Calculated properties

With r2SCAN+rVV10, we obtain for ordered Mg₀.₁₂₅Cd₀.₈₇₅Te₂ in No. 148 (temperature: 300) a maximum directional lattice thermal conductivity at 300 K from the Boltzmann transport equation with r2SCAN of 0.74 W/m-K, a direction-averaged phonon thermal conductivity of the isotopically pure crystal at 300 K from the Boltzmann transport equation with r2SCAN of 0.71 W/m-K, a fractional four-phonon contribution to the inverse lifetime of heat-carrying phonons at 300 K from Boltzmann transport theory at the r2SCAN level of 11.6 %, a phonon mean free path at 50% cumulative lattice thermal conductivity at 300 K (BTE, r2SCAN) of 21.1 nm, a κph,a (300 K, r2SCAN BTE) of 0.69 W/m-K and a component of the lattice thermal conductivity tensor along b at 300 K (DFT-r2SCAN, BTE) of 0.69 W/m-K.
With r2SCAN, we obtain for Mg₇Ge₂Bi₂ in No. 115 (temperature: 300) a maximum directional lattice thermal conductivity at 300 K from the Boltzmann transport equation with r2SCAN of 1.41 W/m-K, a direction-averaged phonon thermal conductivity of the isotopically pure crystal at 300 K from the Boltzmann transport equation with r2SCAN of 1.27 W/m-K, a fractional four-phonon contribution to the inverse lifetime of heat-carrying phonons at 300 K from Boltzmann transport theory at the r2SCAN level of 7.2 %, a phonon mean free path at 50% cumulative lattice thermal conductivity at 300 K (BTE, r2SCAN) of 41.6 nm, a κph,a (300 K, r2SCAN BTE) of 1.41 W/m-K and a component of the lattice thermal conductivity tensor along b at 300 K (DFT-r2SCAN, BTE) of 1.41 W/m-K.
With r2SCAN, we obtain for Cs₄BiSb₃ in No. 4 (temperature: 300) a maximum directional lattice thermal conductivity at 300 K from the Boltzmann transport equation with r2SCAN of 0.33 W/m-K, a direction-averaged phonon thermal conductivity of the isotopically pure crystal at 300 K from the Boltzmann transport equation with r2SCAN of 0.23 W/m-K, a fractional four-phonon contribution to the inverse lifetime of heat-carrying phonons at 300 K from Boltzmann transport theory at the r2SCAN level of 14.7 %, a phonon mean free path at 50% cumulative lattice thermal conductivity at 300 K (BTE, r2SCAN) of 6.5 nm, a κph,a (300 K, r2SCAN BTE) of 0.33 W/m-K and a component of the lattice thermal conductivity tensor along b at 300 K (DFT-r2SCAN, BTE) of 0.20 W/m-K.
With r2SCAN+rVV10, we obtain for MgSb2 in I4122 (temperature: 300) a maximum directional lattice thermal conductivity at 300 K from the Boltzmann transport equation with r2SCAN of 4.20 W/m-K, a direction-averaged phonon thermal conductivity of the isotopically pure crystal at 300 K from the Boltzmann transport equation with r2SCAN of 3.47 W/m-K, a fractional four-phonon contribution to the inverse lifetime of heat-carrying phonons at 300 K from Boltzmann transport theory at the r2SCAN level of 11.7 %, a phonon mean free path at 50% cumulative lattice thermal conductivity at 300 K (BTE, r2SCAN) of 51.6 nm, a κph,a (300 K, r2SCAN BTE) of 3.05 W/m-K and a component of the lattice thermal conductivity tensor along b at 300 K (DFT-r2SCAN, BTE) of 3.05 W/m-K.
With r2SCAN, we obtain for tetragonal PdS a maximum directional lattice thermal conductivity at 300 K from the Boltzmann transport equation with r2SCAN of 24.29 W/m-K.
Calculations on B3 BeSe (temperature: 300) with r2SCAN+rVV10 yield a maximum directional lattice thermal conductivity at 300 K from the Boltzmann transport equation with r2SCAN of 105.32 W/m-K, a direction-averaged phonon thermal conductivity of the isotopically pure crystal at 300 K from the Boltzmann transport equation with r2SCAN of 256.60 W/m-K, a 4ph share of heat-carrying phonon scattering at T = 300 K in vdW-corrected r2SCAN of 8.0 %, a phonon mean free path at 50% cumulative lattice thermal conductivity at 300 K (BTE, r2SCAN) of 131.2 nm, a κph,a (300 K, r2SCAN BTE) of 105.32 W/m-K and a component of the lattice thermal conductivity tensor along b at 300 K (DFT-r2SCAN, BTE) of 105.32 W/m-K.
Calculations on HfSn₂O₆ in No. 58 (temperature: 300, grain: 20) with r2SCAN yield a maximum directional lattice thermal conductivity at 300 K from the Boltzmann transport equation with r2SCAN of 39.55 W/m-K, a direction-averaged phonon thermal conductivity of the isotopically pure crystal at 300 K from the Boltzmann transport equation with r2SCAN of 26.20 W/m-K, a fractional four-phonon contribution to the inverse lifetime of heat-carrying phonons at 300 K from Boltzmann transport theory at the r2SCAN level of 3.0 %, a phonon mean free path at 50% cumulative lattice thermal conductivity at 300 K (BTE, r2SCAN) of 80.1 nm, a κph,a (300 K, r2SCAN BTE) of 16.92 W/m-K and a component of the lattice thermal conductivity tensor along b at 300 K (DFT-r2SCAN, BTE) of 20.36 W/m-K.
Calculations on 3R-WS₂ in No. 160 (temperature: 300) with r2SCAN+rVV10 yield a maximum directional lattice thermal conductivity at 300 K from the Boltzmann transport equation with r2SCAN of 197.41 W/m-K, a direction-averaged phonon thermal conductivity of the isotopically pure crystal at 300 K from the Boltzmann transport equation with r2SCAN of 179.80 W/m-K, a fractional four-phonon contribution to the inverse lifetime of heat-carrying phonons at 300 K from Boltzmann transport theory at the r2SCAN level of 5.1 %, a phonon mean free path at 50% cumulative lattice thermal conductivity at 300 K (BTE, r2SCAN) of 337.5 nm, a κph,a (300 K, r2SCAN BTE) of 197.41 W/m-K and a component of the lattice thermal conductivity tensor along b at 300 K (DFT-r2SCAN, BTE) of 197.41 W/m-K. When WS2 (P63/mmc) is measured, the thermal conductivity is 124 W/(m K) (in the basal plane, 295 K).